Computed values

In the lab, Re2Co21B6 (Fm-3m) shows a volume of 10.02 Å³/atom (diffraction). We ran PBEsol, at 300 K with vibrations on Re$_{2}$Co$_{21}$B$_{6}$ [Fm$\bar{3}$m] and found that its volume at 300 K with vibrations by PBEsol is 9.53 Å³ per atom. We ran PBEsol, at 300 K with vibrations on Li$_{5}$TaO$_{5}$ [I$\bar{4}$] and found that its volume at 300 K with vibrations by PBEsol is 9.20 Å³ per atom.